First-principles data

MoWPt$_6$Ge$_8$ (R3) was studied in DFT-r2SCAN, where its mean atomic volume equals 15.7 Å3/atom.
Rh6NiCu (C2/m) was studied in DFT-r2SCAN, where its mean atomic volume equals 13.2 Å3/atom.
Experiment gives unstrained C6Cl2N2S4 (P21/c) a volume of 16.90 Å³/atom (293 K, diffraction). Within r2SCAN+D3(BJ), C$_6$Cl$_2$N$_2$S$_4$ (P2$_1$/c) (-1.2% isotropic strain within the (001) plane) is found to have a mean atomic volume of 16.3 Å3/atom.
Fe4CoRh (F-43m) was studied in DFT-PBEsol, where its mean atomic volume equals 11.3 Å3/atom.